zircon ErVO4: calculated and measured properties

C66: calculated: PBE 20.7 GPa; optB86b-vdW 19.2 GPa; RPBE 21.4 GPa; r2SCAN+rVV10 20 GPa; r2SCAN+D3 20.4 GPa; vdW-DF2 20.8 GPa; HSE06 21.7 GPa; PBEsol 19.7 GPa; LDA 19.4 GPa; r2SCAN 21 GPa; PBE0 21.6 GPa; optB88-vdW 19.6 GPa; HSEsol 20.9 GPa; vdW-DF3-opt2 19.5 GPa | measured: 17.7 GPa (Brillouin scattering)
C11: calculated: optB86b-vdW 265 GPa; LDA 296 GPa; HSE06 261 GPa; AM05 252 GPa; PBE0 263 GPa; vdW-DF3-opt2 267 GPa; SCAN 276 GPa; revPBE 217 GPa; r2SCAN+D4 281 GPa; PBE 239 GPa; rVV10 259 GPa; RPBE 210 GPa; PBEsol 267 GPa; r2SCANh 280 GPa | measured: 256.6 GPa (Brillouin scattering)
C33: calculated: BLYP 286 GPa; r2SCAN+D4 340 GPa; optB86b-vdW 317 GPa; r2SCAN+rVV10 342 GPa; r2SCAN 336 GPa; PBE 302 GPa; r2SCAN+D3 341 GPa; PBEsol 330 GPa; LDA 358 GPa; revPBE 286 GPa; rev-vdW-DF2 315 GPa; PBE0 338 GPa; HSE06 336 GPa; HSEsol 358 GPa | measured: 313 GPa (Brillouin scattering)